brucite Mg(OH)<sub>2</sub> [#164] by vdW-DF-cx → calculated least direct gap 4.47 eV
rock-salt KF by r2SCAN0 → bulk modulus 36 GPa; vs observed: bulk modulus 30.5 GPa
Ba<sub>2</sub>TbNbO<sub>6</sub> [#87] by r2SCAN0 (remark: 4f levels left out) → calculated least direct gap 5.77 eV
cubic perovskite KNbO<sub>3</sub> by vdW-DF2 → bulk modulus 164 GPa; vs observed: KNbO3 (orthorhombic, Amm2): bulk modulus 143 GPa (300 K, isothermal, Murnaghan fit to 12 GPa, high-pressure X-ray diffraction)
h-YInO<sub>3</sub> by r2SCAN+D3 → formation energy -2.9 eV per atom
CdP<sub>4</sub> [#14] by r2SCAN+rVV10 → lattice constant a 5.259 Å, lattice constant b 5.152 Å, lattice constant c 7.634 Å, cell angle β 99.42 degrees; vs observed: a = 5.27, b = 5.19, c = 7.66 Å (X-ray diffraction, on the paper's own axes)
Tl<sub>4</sub>CdI<sub>6</sub> [#128] by r2SCAN+rVV10 → formation energy -0.7 eV per atom
NaCl-type LaTe by HSE06 hybrid DFT → elastic constant C33 152 GPa, elastic constant C44 8.4 GPa, elastic constant C66 8.4 GPa
orthorhombic BaBr<sub>2</sub> [#62] by DFT (PBE) → formation energy -2.2 eV per atom; vs observed: formation enthalpy -757.3 kJ/mol (298 K)
K2Au2SnS4 [P-1], on the r2SCAN+rVV10 structure by an optimally tuned hybrid with spin-orbit coupling → calculated least direct gap 3.48 eV
YCl<sub>3</sub> [#12] by PBE0 → volume 35 Å³ per atom; vs observed: volume 31.05 Å³/atom (diffraction)
orthorhombic ZnBi2B2O7 [Pba2] by DFT-LDA → lattice constant a 10.668 Å, lattice constant b 10.816 Å, lattice constant c 4.846 Å; vs observed: a = 10.823, b = 11.016, c = 4.884 Å (293 K, diffraction, on the paper's own axes)